Computed values

Experimentally, unstrained CuP2 (P21/c) has a band gap of 1.55 eV (optical absorption edge at room temperature). At the DFT-LDA level, CuP2 in P21/c (+2.4% uniaxial strain along [010], other dimensions held) shows a computed band gap of 0.78 eV.